Simulation summary

r2SCANh predicts that Ca7PtTa16O48 (I4/mmm) has a theoretical band gap of 2.87 eV. r2SCANh gives hexagonal WZnN2 (P63/mmc) a theoretical band gap of 1.00 eV. HSE06 predicts that orthorhombic V2ZnBi2O9 (Cmc21) has a theoretical band gap of 1.92 eV. HSE06 gives orthorhombic CrSn2O12P2 (Pbcn) a theoretical band gap of 3.56 eV. HSE06 predicts that orthorhombic lanthanum fluoride (LaF3) (Pnma) has a theoretical band gap of 9.75 eV. As measured, LaF3 (P-3c1) has an optical gap of 10.1 eV (295 K, synchrotron VUV absorption edge). HSE06 predicts that rhombohedral germanium selenide has a theoretical band gap of 0.65 eV. Experiment gives GeSe (orthorhombic) a band gap of 1.2 eV (approximate value). optB86b-vdW gives CdI2-type zirconium diselenide a theoretical band gap of 0.18 eV. When it is measured, the band gap is 1.18 eV. r2SCAN gives Co5Ni2Pt5 (P4/mmm) a theoretical band gap of 0.00 eV. HSE06 predicts that orthorhombic MnBiSbSeS3 (Cmc21) has a theoretical band gap of 1.84 eV. r2SCAN+rVV10 predicts that Ba2SiSe2S2 (P21/m) has a theoretical band gap of 3.15 eV. r2SCANh gives monoclinic Sr2CdGe3P6O24 (Cm) a theoretical band gap of 5.48 eV. DD-RSH-CAM with spin-orbit coupling predicts that hexagonal Ti3Zn2O8 (P63mc) has a theoretical band gap of 5.26 eV. HSE06 gives monoclinic Ta2PbN2Cl6 (C2/m) a theoretical band gap of 3.25 eV. DD-r2SCANH with spin-orbit coupling gives tetragonal TaPa2LiO8 (P-42m) a theoretical band gap of 4.67 eV. HSE06 predicts that orthorhombic ScNi2Sr2O4Cl2F (Cmcm) has a theoretical band gap of 4.32 eV. r2SCAN+rVV10 predicts that V7S15 (P-1) has a theoretical band gap of 0.00 eV.